{"formula": "ZrTiS2Se2", "sg": "P3m1", "case": "-3% biaxial strain in the (0001) plane", "xc": "PBE+D3(BJ)", "volume [Å³ per atom]": 20.2}
{"formula": "orthorhombic CrNbS4 (chromium niobium sulfide)", "sg": "Cmmm, #65", "case": "ferromagnetic (010) planes stacked antiferromagnetically", "xc": "revPBE", "volume [Å³ per atom]": 19.6}
{"formula": "Pd2InAl3", "sg": "Fmm2", "case": "+2% biaxial strain in the (100) plane", "xc": "PBEsol", "remark": "doubtful", "energy relative to the unstrained cell [meV/atom]": 6.871}
{"formula": "Ba2ZrPbO6", "sg": "Fm-3m", "case": "-1.5% biaxial strain in the (111) plane", "xc": "r2SCAN+rVV10", "electron effective mass [electron masses]": 0.38}
{"formula": "trigonal Al7Ge2Si7", "sg": "P3m1, #156", "xc": "PBEsol", "density of states within about 0.4 eV of the Fermi level [states/eV per atom]": 0.297}
{"formula": "tetragonal K2PbCdCl6 (potassium lead cadmium chloride)", "sg": "P4/mmm, #123", "xc": "PBEsol", "electron effective mass [electron masses]": 0.39}
{"formula": "Mg3Pb", "sg": "P63/mmc", "case": "on the lattice of Mg3Ge", "xc": "PBE", "density of states within about 0.2 eV of the Fermi level [states/eV per atom]": 0.335}
{"formula": "cubic intermetallic TiNi4Al", "sg": "F-43m, #216", "case": "ε_biax = -1.6% in the (001) plane", "xc": "CHGNet 0.3.0 (machine-learned potential)", "energy relative to the unstrained cell [meV/atom]": 3.660, "mean in-plane stress, positive in tension [GPa]": -3.024}
{"formula": "monoclinic ordered Si0.5Ge2.5N4", "sg": "Cc, #9", "case": "(001) in-plane biaxial strain of -2.4%, no out-of-plane cell relaxation", "xc": "r2SCAN", "energy relative to the unstrained cell [meV/atom]": 20.55, "mean in-plane stress, positive in tension [GPa]": -11.93}
{"formula": "α-quartz SiO2", "sg": "P3221", "xc": "WC", "remark": "doubtful: it includes the strain energy of another functional's geometry", "formation energy [eV per atom]": -2.84, "measured": "formation enthalpy = -910.94 kJ/mol (alpha, 298 K)"}
{"formula": "monoclinic Al2Ga2SbBi3", "sg": "Pm, #6", "xc": "PBEsol", "formation energy [eV per atom]": 0.07}
{"formula": "rhombohedral ordered Ge0.75Si0.25", "sg": "R3m, #160", "xc": "PBE", "volume [Å³ per atom]": 22.9}
{"formula": "rhombohedral NaBiS2 (sodium bismuth sulfide)", "sg": "R-3m, #166", "case": "at a pressure of 3 GPa", "xc": "PBE+D3", "volume [Å³ per atom]": 22.6}
{"formula": "sodalite-type magnesium oxide", "xc": "rigid-ion Morse (force field)", "bulk modulus [GPa]": 94, "measured": "MgO (periclase, Fm-3m): bulk modulus = 160 GPa (single crystal, 298 K, adiabatic)"}
{"formula": "hexagonal samarium oxide", "sg": "P-3m1, #164", "case": "fixed Nd2O3 cell", "xc": "LDA", "density of states within about 0.2 eV of the Fermi level [states/eV per atom]": 3.256, "spin polarisation near the Fermi level [%]": 100, "largest spin moment on one atom [μB]": 5.080}
{"formula": "1T-hafnium diselenide", "sg": "P-3m1, #164", "xc": "PBE+D3(BJ)", "volume [Å³ per atom]": 24.2}
{"formula": "PbSb2O6-type calcium metaantimonate", "case": "ε_biax = +2.4% in the (10-10) plane", "xc": "HSEsol", "calculated smallest direct gap [eV]": 4.635}
{"formula": "HfSSe", "sg": "P3m1", "case": "+1.5% biaxial strain in the (0001) plane", "xc": "PBE+D3(BJ)", "calculated band gap [eV]": 0.69}
{"formula": "tetragonal ordered Hf0.75Ti0.25O2", "sg": "P-42m, #111", "case": "fixed Hf3ZrO8 cell", "xc": "PBEsol", "calculated band gap [eV]": 3.28}
{"formula": "orthorhombic Li2BiNbO6 (lithium bismuth niobium oxide)", "sg": "Amm2, #38", "xc": "r2SCAN0", "calculated smallest direct gap [eV]": 2.985}
{"formula": "orthorhombic SnGeSi2O8", "sg": "Pmmm, #47", "xc": "PBEsol", "lowest optical phonon at the zone centre (negative if imaginary) [cm⁻¹]": 111.3, "mean electronic relative permittivity": 3.979, "long-wavelength refractive index (mean over directions)": 1.995}
{"formula": "cubic intermetallic LiRhAl2", "sg": "Fm-3m, #225", "case": "fixed LiRhGa2 cell", "xc": "r2SCAN", "density of states within about 0.2 eV of the Fermi level [states/eV per atom]": 0.354, "mean Fermi velocity [10⁵ m/s]": 8.604, "shear modulus (Hill average) [GPa]": 64.70, "Young's modulus (Hill average) [GPa]": 165.7, "elastic constant C11 [GPa]": 167.7, "elastic constant C12 [GPa]": 105.3}
{"formula": "rhombohedral AlRuN2 (aluminum ruthenium nitride)", "sg": "R-3m, #166", "xc": "PET-MAD-S 1.6 (machine-learned potential)", "shear modulus (Hill average) [GPa]": 62.93, "Young's modulus (Hill average) [GPa]": 175.5, "elastic constant C11 [GPa]": 307.5, "elastic constant C12 [GPa]": 271.6, "elastic constant C13 [GPa]": 212.1, "elastic constant C33 [GPa]": 509.5}
{"formula": "Cr4TiVC4", "sg": "C2/m", "xc": "PET-OMat-S (machine-learned potential)", "formation energy [eV per atom]": -0.30}
{"formula": "cubic ordered Al0.25Ga0.75Bi", "sg": "P-43m, #215", "xc": "LDA", "remark": "doubtful: it includes the strain energy of another functional's geometry", "formation energy [eV per atom]": 0.07}
{"formula": "wurtzite-stannite CZTS", "xc": "PET-OMat-S+D3(BJ) (machine-learned potential)", "formation energy [eV per atom]": -0.52, "measured": "Cu2ZnSnS4 (I-4): formation enthalpy = -467.6 kJ/mol, or -0.6058 eV/atom"}
{"formula": "trigonal intermetallic Ru3Co6Cu5", "sg": "P3m1, #156", "case": "-1% [0001] uniaxial strain", "xc": "PBEsol", "mean transverse strain [%]": 0.237}
{"formula": "tetragonal SnO2 (tin dioxide)", "sg": "I4/mmm, #139", "xc": "PET-OMat-S (machine-learned potential)", "volume [Å³ per atom]": 30.0, "measured": "SnO2 (P42/mnm): volume = 11.91 Å³/atom (diffraction)"}
{"formula": "CdTe (cadmium telluride)", "case": "+2.4% [111] uniaxial strain", "xc": "HSE06", "calculated smallest direct gap [eV]": 1.187, "measured": "unstrained CdTe (zincblende, F-43m): band gap = 1.43 eV (298 K)"}
{"formula": "trigonal In5AlP4As2", "sg": "P3m1, #156", "case": "ε_biax = -3% in the (0001) plane", "xc": "r2SCAN", "lattice constant a [Å]": 4.038, "lattice constant c [Å]": 20.86, "density [g/cm³]": 4.931, "mean distance to the nearest neighbour [Å]": 2.490, "shortest distance from Al to its first shell of neighbours [Å]": 2.364, "longest distance from Al to its first shell of neighbours [Å]": 2.466}
{"formula": "Cs2TiF6", "sg": "P-3m1", "xc": "PBEsol", "static dielectric constant": 8.6}
{"formula": "orthorhombic Ba3ZrTi2O9 (barium zirconium titanium oxide)", "sg": "Pmm2, #25", "case": "at a pressure of 16 GPa", "xc": "GLLB-SC", "electron effective mass [electron masses]": 0.92}